Computed values

| compound | space group | case | theory | remark | result | measured |
|---|---|---|---|---|---|---|
| Er-substituted polar orthorhombic HfO2 with Er on 12.5% of cation sites and 3.12% of the O sites vacant to compensate it | - | fully relaxed, single Hf28Er4O62 SQS | DFT-LDA | not checked against measurements | unit-cell edge length a 5.185 angstrom; b lattice parameter 5.013 angstrom; c 5.057 angstrom | - |
| tetragonal Ti3Pd5 intermetallic | P4/mmm, no. 123 | - | r²SCAN | the lattice has imaginary phonons at 295 K in one or more functionals | lattice parameter along the a axis 3.275 angstrom; lattice constant c 11.454 angstrom | a = 3.263, c = 11.436 Å (tetragonal tP8) |
| rutile TiO2 codoped with 1 Ca_Ti and 2 Ta_Ti per 8 f.u. | - | lowest in energy of the arrangements tried, relaxed to σij = 0, Cm space group, indexed on the ideal rutile cell with a ≤ b | r2SCAN+rVV10 | not checked against measurements | unit-cell edge length a 4.700 angstrom; b-axis lattice constant 4.700 angstrom; lattice constant c 3.053 angstrom; cell volume per formula unit 33.70 Å^3; largest departure of a unit-cell angle from 90° 1.5 degrees | - |
| orthorhombic YPd2Ga intermetallic | Pnma, no. 62 | axis convention c < b < a | r²SCAN | - | lattice parameter along the a axis 7.359 angstrom; b lattice parameter 7.098 angstrom; lattice constant c 5.576 angstrom | - |
| polar orthorhombic Hf0.5Zr0.5O2 whose cation sites are 6.25% Gd and 6.25% Ga, with 3.12% of the O sites vacant to compensate | - | fully relaxed, single Hf14Zr14Gd2Ga2O62 SQS | r2SCAN+rVV10 | not checked against measurements | unit-cell edge length a 5.244 angstrom; b lattice parameter 5.067 angstrom; c 5.079 angstrom | - |
| layered hexagonal (held flat) GaN with Sc on 25% of the cation sites | - | clamped to the wurtzite phase's (0001) plane at +2% biaxial strain, one quasi-random Ga36Sc12N48 cell | DFT-LDA | not checked against measurements | unit-cell edge length a 3.304 angstrom; c 4.676 angstrom | - |
| wurtzite AlN with Zn on 16.7% of the cation sites and Si on 16.7% of the cation sites | - | (0001) film at 0% biaxial strain, one quasi-random Al32Zn8Si8N48 cell | DFT-LDA | not checked against measurements | unit-cell edge length a 3.079 angstrom; c 4.968 angstrom | - |
| AlN:Zn,Si (8.33 and 8.33 cat%, respectively), layered hexagonal structure with the layers fixed flat | - | lattice-matched in plane to wurtzite (0001), biaxially strained by -3%, one SQS supercell (Al40Zn4Si4N48) | r2SCAN+rVV10 | not checked against measurements | unit-cell edge length a 3.008 angstrom; c 4.830 angstrom | - |
| polar orthorhombic (Pca21) Hf0.5Zr0.5O2 with Gd on 6.25% of the cation sites and compensating vacancies on 1.56% of the O sites | - | (001) film at +1% biaxial strain, one quasi-random Hf15Zr15Gd2O63 cell | r2SCAN+rVV10 | not checked against measurements | unit-cell edge length a 5.321 angstrom; b lattice parameter 5.108 angstrom; c 5.064 angstrom | - |
| wurtzite Al0.75Sc0.25N with Zn on 2.08% of the cation sites and Zr on 2.08% of the cation sites | - | stress-free, one quasi-random Al34Sc12ZrZnN48 cell | r2SCAN+rVV10 | not checked against measurements | unit-cell edge length a 3.232 angstrom; c 5.016 angstrom | - |
| oxygen-deficient ferroelectric o-phase ZrO2 (Pca2_1), uncompensated, O-site vacancy fraction 1.56% | - | (001)-oriented film, +2% biaxial strain, Zr32O63 supercell | DFT-LDA | not checked against measurements | unit-cell edge length a 5.317 angstrom; b lattice parameter 5.117 angstrom; c 4.951 angstrom | - |
| 180° domain wall on the (10-10) plane in wurtzite Al0.667Yb0.333N | - | zigzag-type IDB*, one random solid-solution snapshot, N = 216 sites | r2SCAN+rVV10 | - | single-domain lattice parameter a 3.327 angstrom; lattice parameter c of a single domain 5.101 angstrom | - |
| Bi-substituted polar orthorhombic Hf0.5Zr0.5O2 with Bi on 12.5% of cation sites and 3.12% of the O sites vacant to compensate it | - | fully relaxed, single Hf14Zr14Bi4O62 SQS | GGA-PBEsol | not checked against measurements | unit-cell edge length a 5.317 angstrom; b lattice parameter 5.090 angstrom; c 5.114 angstrom | - |
| Li2AuIn | F-43m | - | r²SCAN | - | lattice parameter along the a axis 6.4785 angstrom | a = 6.466 Å (diffraction) |
| trigonal sodium copper sulfide (NaCu4S4) | P-3m1, no. 164 | - | r²SCAN | - | lattice parameter along the a axis 3.796 angstrom; lattice constant c 12.084 angstrom | a = 3.83, c = 12.07 Å |
| layered hexagonal GaN alloyed with Sc (50% of the cation sublattice), flat layers imposed | - | lattice-matched in plane to wurtzite (0001), biaxially strained by -1%, one SQS supercell (Ga24Sc24N48) | GGA-PBEsol | not checked against measurements | unit-cell edge length a 3.347 angstrom; c 4.740 angstrom | - |
| wurtzite Al0.67Sc0.33N with B on 16.7% of the cation sites | - | stress-free, one quasi-random Al24Sc16B8N48 cell | DFT-LDA | not checked against measurements | unit-cell edge length a 3.199 angstrom; c 4.766 angstrom | - |
| wurtzite-type AlN with zinc substituted on 16.7% and titanium on 16.7% of the cation sites | - | (0001) layer biaxially strained by +2%, one Al32Zn8Ti8N48 quasirandom cell, no configurational averaging | r²SCAN | not checked against measurements | unit-cell edge length a 3.231 angstrom; c 4.953 angstrom | - |
| rhombohedral platinum telluride (PtTe) | R-3m, no. 166 | - | GGA-PBEsol | without dispersion, so weakly bound layers or chains may lie too far apart | hexagonal lattice constant a 3.962 angstrom; hexagonal lattice constant c 19.864 angstrom | - |
| wurtzite-type GaN with magnesium substituted on 4.17% and tin on 4.17% of the cation sites | - | fully relaxed, single Ga44Mg2Sn2N48 SQS | r²SCAN | not checked against measurements | unit-cell edge length a 3.204 angstrom; c 5.210 angstrom | - |
| Zr-doped wurtzite GaN with Zr on 12.5% of cation sites and charge-compensating vacancies on 4.17% of cation sites | - | fully relaxed, single Ga40Zr6N48 SQS | DFT-LDA | not checked against measurements | unit-cell edge length a 3.216 angstrom; c 5.122 angstrom | - |
| Rh7B3 | P63mc | - | r²SCAN | - | lattice parameter along the a axis 7.455 angstrom; lattice constant c 4.819 angstrom | a = 7.47, c = 4.78 Å (Fe3Th7 type) |
| zb-Al0.75Sc0.25N with 18.8% of the cations replaced by Mg and 6.25% of the N sites left vacant for charge compensation | - | fully relaxed, single Al27Sc12Mg9N45 SQS | r2SCAN+rVV10 | not checked against measurements | unit-cell edge length a 4.581 angstrom | - |
| La-substituted polar orthorhombic Hf0.5Zr0.5O2 with La on 6.25% of cation sites and 1.56% of the O sites vacant to compensate it | - | fully relaxed, single Hf15Zr15La2O63 SQS | HSE | not checked against measurements | unit-cell edge length a 5.289 angstrom; b lattice parameter 5.073 angstrom; c 5.117 angstrom | - |